Calculated properties

Compound & Space group & System & Functional & Result & experimental value \\
\hline
VNi5Co4 & P4/mmm & - & DFT-PBEsol & net magnetization 0.80 μB/atom & - \\
Cu$_{3}$NbSe$_{4}$ & P$\bar{4}$3m & same cell size and shape as Cu$_{3}$NbS$_{4}$ & hybrid DFT (HSE06) & calculated direct band gap 2.552 eV & unstrained Cu3NbSe4 (P-43m): smallest direct gap 2.45 eV (powder, optical absorption) \\
KFeF$_{3}$ & P4/mmm & - & LDA (VWN) & net magnetization 0.00 μB/atom & - \\
δ-Al3Ni2 & P-3m1 & - & DFT-PBEsol & formation energy per atom -0.63 eV/atom & formation enthalpy -282.6 kJ/mol (δ) \\
ordered Hf$_{0.5}$Ti$_{0.5}$O$_{2}$ & P2$_{1}$ & ε_[100] = +1%, uniaxial & SCAN & calculated E$_{gap}$ 2.85 eV & Hf0.5Ti0.5O2 (orthorhombic, Pbcn): optical gap 3.42 eV (film, annealed, indirect allowed transition, XPS Hf:Ti 0.38:0.62, optical absorption) \\
K2NiF4-type Sr$_{2}$TiO$_{4}$ & - & +1.5% biaxial strain in (100), no Poisson relaxation & DFT (r2SCAN) & E$_{strain}$ 6.174 meV atom⁻¹; mean biaxial stress (tension positive) 4.640 GPa & - \\
KN$_{3}$ & P4/mmm & - & DFT (LDA) & calculated direct band gap 3.328 eV & - \\
Pd$_{5}$NiGe$_{3}$ & Amm2 & biaxially strained by -0.8% in the (001) plane & BLYP & average DOS within approximately ±0.2 eV of the Fermi level 0.239 states/eV per atom & - \\
RuCoPdNi & Pmmm & biaxially strained by -1.5% in the (001) plane & PET-OMat-S (machine-learned potential) & E$_{strain}$ 5.326 meV atom⁻¹; mean biaxial stress (tension positive) -4.609 GPa & - \\
In$_{4}$Al$_{2}$B$_{2}$Sb$_{3}$As$_{5}$ & Amm2 & - & DFT (LDA) & cell volume per atom 23.9 Å³ per atom & - \\
Na2TaNbO6 & R3 & - & DFT (LDA) & cell volume per atom 11.5 Å³ per atom & - \\
Pb$_{4}$ZnSnTe$_{6}$ & P$\bar{3}$m1 & - & DFT-PBEsol & calculated E$_{gap}$ 0.15 eV & - \\